Calculated properties

Task: estimate the DFT (PBEsol) result for SnSi5N8 (space group F-43m).
Answer: mean atomic volume 9.1 A^3/atom

Task: estimate the MS2 result for CoIn (space group Pm3̄m, No. 221).
Answer: mean atomic volume 14.9 A^3/atom

Q: What does SevenNet-0 (machine-learned potential) give for BaAl2HfO6 (space group P4/mmm)?
A: The mean atomic volume is 10.8 A^3/atom.

Q: What does DFT (PBEsol) give for Ti₂NbAl₉ (space group C2/m, No. 12)?
A: The mean atomic volume is 15.6 A^3/atom.

Task: estimate the LAK result for cubic TaC.
Answer: mean atomic volume 11.3 A^3/atom
As measured, it has a volume of 11.04 Å³/atom (diffraction).

Q: What does MACE-MPA-0+D3(BJ) (machine-learned potential) give for Rb₂TlTb₃S₆ (space group C2/m, No. 12) (under 1 GPa)?
A: The mean atomic volume is 25.9 A^3/atom.

Q: What does HISS+SOC give for Cu6Ga (space group R-3m)?
A: The mean atomic volume is 12.3 A^3/atom.

Q: What does MS2 give for PtLi₇ (space group Fm3̄m, No. 225)?
A: The mean atomic volume is 15.4 A^3/atom.

Q: What does HSE06 hybrid DFT give for BaHfAs₂O₈ (space group C2/m, No. 12)?
A: The mean atomic volume is 16.1 A^3/atom.

Task: estimate the HSE06 hybrid DFT result for MnNi₅Al (space group P4/mmm, No. 123) (remark: not the ground state; doubtful: it relaxed to a cell whose proportions differ from the given one's by over 8%).
Answer: mean atomic volume 12.5 A^3/atom

Q: What does DFT (PBEsol) give for TaPd7 (space group Fm-3m)?
A: The mean atomic volume is 14.8 A^3/atom.

Q: What does SevenNet-0 (machine-learned potential) give for Ag₄Zn₂TiGeSe₈ (space group C2, No. 5)?
A: The mean atomic volume is 26.1 A^3/atom.

Task: estimate the rVV10 result for ordered TiTaTe₀.₂₅Se₀.₇₅ (space group I4mm, No. 107).
Answer: mean atomic volume 20.0 A^3/atom

Task: estimate the WC result for AuAg (space group Pm3̄m, No. 221).
Answer: mean atomic volume 17.3 A^3/atom

Q: What does TM give for Pb2TiO4 (space group I4/mmm)?
A: The mean atomic volume is 14.1 A^3/atom.

Task: estimate the r2SCAN meta-GGA result for BaCoZn₃ (space group Pm3̄m, No. 221).
Answer: mean atomic volume 21.1 A^3/atom

Q: What does DFT (PBEsol) give for SrNiO3 (space group P63mc) (-0.75% biaxial strain in the (11-20) plane)?
A: The mean atomic volume is 11.7 A^3/atom.

Q: What does HSE06+D3 give for C₄H₆O₂Te₂ (space group P1̄, No. 2)?
A: The mean atomic volume is 13.5 A^3/atom.

Q: What does r2SCAN meta-GGA give for MgMn₄Se₂Te₃ (space group I4̄m2, No. 119) (alternating spin-up and spin-down (100) planes)?
A: The mean atomic volume is 29.2 A^3/atom.

Q: What does DFT (PBEsol) give for YSiNO₂ (space group Imma, No. 74)?
A: The mean atomic volume is 9.5 A^3/atom.
As measured, YSiNO2 (Cmcm) has a volume of 12.95 Å³/atom (diffraction).

Q: What does BEEF-vdW give for AgAlSnTe₄ (space group I4̄, No. 82)?
A: The mean atomic volume is 35.4 A^3/atom.

Task: estimate the r2SCAN meta-GGA result for Ba5ZnCd5 (space group Amm2) (+1% biaxial strain in the (001) plane).
Answer: mean atomic volume 35.9 A^3/atom

Task: estimate the SevenNet-l3i5 (machine-learned potential) result for La₄PdAg₃ (space group Pmm2, No. 25).
Answer: mean atomic volume 28.2 A^3/atom

Task: estimate the r2SCAN meta-GGA result for Pd₂CuSn₄ (space group R3̄m, No. 166) (+3% (112̄0) biaxial strain).
Answer: mean atomic volume 21.2 A^3/atom

Task: estimate the r2SCAN meta-GGA result for Hf₂CN (space group P4/mmm, No. 123).
Answer: mean atomic volume 11.9 A^3/atom

Task: estimate the r2SCAN meta-GGA result for YScGaN₃ (space group Imm2, No. 44).
Answer: mean atomic volume 12.0 A^3/atom

Task: estimate the SevenNet-l3i5+D3(BJ) (machine-learned potential) result for CuAlSSe (space group P1, No. 1) (P1 atomic arrangement with 58% mixed pairs).
Answer: mean atomic volume 19.6 A^3/atom

Q: What does HSE06 hybrid DFT give for Sc8Pt4Cu2ZnCd (space group P2/m)?
A: The mean atomic volume is 18.1 A^3/atom.

Q: What does rev-vdW-DF2 give for Al₃B₃N₄Sb₂ (space group P3m1, No. 156)?
A: The mean atomic volume is 12.5 A^3/atom.

Q: What does rev-vdW-DF2 give for VPtS₂Te₂ (space group P2/m, No. 10)?
A: The mean atomic volume is 22.3 A^3/atom.

Q: What does WC give for Pt2Mo-type VNi2 (space group Immm)?
A: The mean atomic volume is 11.0 A^3/atom.
When it is measured, the volume is 11.57 Å³/atom (diffraction).

Q: What does PET-OMAD-S (machine-learned potential) give for NaO₃I (space group R3m, No. 160)?
A: The mean atomic volume is 16.6 A^3/atom.
In experiments on NaO3I (Pna21), the volume is 14.94 Å³/atom (diffraction).